{"compound": "ZnCaSrAs₂", "space_group": "Cmc2₁, orthorhombic", "method": "r2SCAN", "electron-phonon contribution to the band gap temperature coefficient at 300 K (fixed lattice) [meV/K]": -0.17, "zero-point vibrational correction to the bandgap without lattice expansion [meV]": -51, "constant-volume vibrational band-gap renormalisation at 300 K [meV]": -85}
{"compound": "X1-Y₂SiO₅", "method": "r2SCAN", "dE_g/dT at 300 K [meV/K]": -1.00, "band gap ZPR [meV]": -694, "total bandgap shift (zero-point + thermal) at 300 K [meV]": -849, "band gap shift ΔEg at 300 K relative to 0 K [meV]": -155, "directionally averaged high-frequency permittivity": 3.50, "experimental value": "Y2SiO5 (C2/c): electronic permittivity 3.11 (least principal value, infrared generalized ellipsometry)"}